Calculated properties

* lanthanum gold germanide (LaAuGe) (P6_3mc): DFT-r2SCAN heat of formation -0.98 eV/atom
* intermetallic Mg4AgAu3 (Im-3m): DFT-PBE heat of formation -0.53 eV/atom
* hexagonal NbB2: DFT-PBE heat of formation -0.74 eV/atom [expt.: formation enthalpy -247 kJ/mol (298 K, oxygen bomb calorimetry)]
* ordered Ga0.5In0.5P (P3m1): DFT-PBEsol heat of formation -0.26 eV/atom
* ordered YSc0.5In0.5N2 (R-3m): DFT-r2SCAN (remark: doubtful: it includes the strain energy of another functional's geometry) heat of formation -1.52 eV/atom
* ordered Hf0.5Zr0.5N (P4/mmm): MACE-MPA-0 (machine-learned potential) heat of formation -1.78 eV/atom
* Be1 Li1 P1 S4 (I-4): r²SCAN+D4 (remark: doubtful: it includes the strain energy of another functional's geometry) heat of formation -0.91 eV/atom
* ordered Ti0.5Zr0.5Ni (Fm-3m): SevenNet-0 (machine-learned potential) heat of formation -0.34 eV/atom
* intermetallic NiCu2Ag (P4/mmm): DFT (LDA) heat of formation 0.12 eV/atom
* TaMo (Pm-3m): DFT-PBEsol heat of formation -0.19 eV/atom
* RbLuSe2 (R-3m): DFT (LDA) (remark: doubtful: it includes the strain energy of another functional's geometry) heat of formation -1.71 eV/atom
* intermetallic LaAl6 (Pm-3m): DFT-PBEsol heat of formation 0.61 eV/atom
* intermetallic NbIr3 (Pm-3m): SCAN heat of formation -0.76 eV/atom
* magnesium zinc oxide (MgZn2O3) (I4/mmm): DFT-PBEsol heat of formation -1.87 eV/atom
* RuRh3 (Pm-3m): MACE-MPA-0 (machine-learned potential) heat of formation 0.04 eV/atom
* intermetallic PtCu2Al (Fm-3m): WC heat of formation -0.35 eV/atom